Computed values

At the DFT (LDA) level, CoAl (space group R-3m) (↑↓↑↓ spin stacking of (10-11) planes) shows a magnetic moment of 0.00 μB per atom. According to DFT (r2SCAN), CdCoO2 (space group R3m) (remark: not the ground state) has a magnetic moment of 0.75 μB per atom. According to DFT (PBE), bcc Co has a magnetic moment of 1.74 μB per atom. When Co (Im-3m) is measured, the saturation moment per atom is 1.41 μB (bcc). According to AM05, CrMoN2 (space group P4/mmm) has a magnetic moment of 0.52 μB per atom. According to hybrid DFT (HSE06), Pb2TiRuO6 (space group Pmm2) (+1.6% (001) biaxial strain, out-of-plane dimension fixed) has a magnetic moment of 0.20 μB per atom. According to revTPSS, Li2MnV3O8 (space group R3m) has a magnetic moment of 0.57 μB per atom. According to optB88-vdW, Mn2RuPtSb2 (space group Pmn21) has a magnetic moment of 1.08 μB per atom. According to DFT (PBEsol), Fe2SbTe (space group P-6m2) has a magnetic moment of 0.57 μB per atom. According to DFT (PBE), FeMn3Si4 (space group R3) has a magnetic moment of 0.37 μB per atom. According to DFT (PBEsol), inverse Heusler Mn2NiSi (remark: not the ground state) has a magnetic moment of 0.87 μB per atom. At the DFT (PBEsol) level, MoTi2Cr2N5 (space group R3m) (on the lattice of ZrTi2Cr2N5) shows a magnetic moment of 0.47 μB per atom. At the DFT (PBEsol) level, a two-dimensional structure of RuCrCl6 shows a magnetic moment of 0.50 μB per atom. At the PW91 level, L12 Pd3Fe (space group Pm-3m) (remark: doubtful) shows a magnetic moment of 1.07 μB per atom. Experiment gives it a saturation moment per atom of 1.1 μB (magnetic induction). At the WC level, La2FeAlO6 (space group P4/mmm) (remark: doubtful) shows a magnetic moment of 0.25 μB per atom. At the WC level, RhNi (space group R-3m) (same cell size and shape as CoNi) shows a magnetic moment of 0.00 μB per atom. According to DFT (PBEsol), FeWSn2 (space group P21) has a magnetic moment of 0.52 μB per atom. At the hybrid DFT (HSE06) level, LiSrTiH6 (space group F-43m) (-1% uniaxial strain parallel to [111]) shows a magnetic moment of 0.11 μB per atom. At the PBE+U level, La3MnSnO8 (space group Cmcm) shows a magnetic moment of 0.15 μB per atom. At the LAK level, Cu2CoAg (space group Pmmm) shows a magnetic moment of 0.49 μB per atom. According to DFT (PBEsol), Mn6In2CN (space group P4/mmm) (under biaxial strain of -1.5% in the (001) plane) has a magnetic moment of 0.76 μB per atom. According to DFT (PBE), CaNi5 (space group P6/mmm) has a magnetic moment of 0.37 μB per atom. According to DFT (LDA), Mo4AlS8 (space group F-43m) (+1.5% biaxial strain in the (001) plane, other dimensions held) has a magnetic moment of 0.00 μB per atom. At the DFT (PBE) level, CoNi2Cu (space group P-6m2) (same cell size and shape as CoAg2Cu) shows a magnetic moment of 0.81 μB per atom. At the DFT (PBE) level, ErNi4Ag (space group F-43m) (remark: doubtful) shows a magnetic moment of 0.65 μB per atom. According to rev-vdW-DF2, Ni2OSBr2 (space group Pmm2) has a magnetic moment of 0.07 μB per atom. At the DFT (LDA) level, BiFeO3 (space group R3c) (under biaxial strain of +2% in the (10-10) plane) shows a magnetic moment of 0.54 μB per atom. Experiment gives BiFeO3 (perovskite) a saturation moment per atom of 0.01 μB (in a saturating field, 5 K, weak ferromagnetism of canted antiferromagnet, epitaxial film, SQUID magnetometry). At the DFT (PBEsol) level, B27 FeB (under biaxial strain of -1% in the (001) plane) shows a magnetic moment of 0.57 μB per atom. Experimentally, unstrained FeB (Pnma) has a saturation moment per atom of 0.56 μB (extrapolated to 0 K). According to DFT (PBE), MnTe (space group Cmcm) (+1.2% uniaxial strain along [010]) has a magnetic moment of 0.00 μB per atom. At the DFT (PBEsol) level, MnNi3B2C2 (space group P-6m2) shows a magnetic moment of 0.12 μB per atom. At the PBE+U level, SrSb2V2O9 (space group Aea2) shows a magnetic moment of 0.00 μB per atom. At the BLYP level, NiWO4 (space group P2/c) (+2% uniaxial strain along [100]) (remark: not the ground state) shows a magnetic moment of 0.33 μB per atom. At the DFT (PBE) level, NiFe (space group R-3m) shows a magnetic moment of 1.54 μB per atom. Measurements on Fe0.5Ni0.5 (alloy, Fm-3m) find a saturation moment per atom of 1.69 μB (experimental value quoted from Swartzendruber et al.).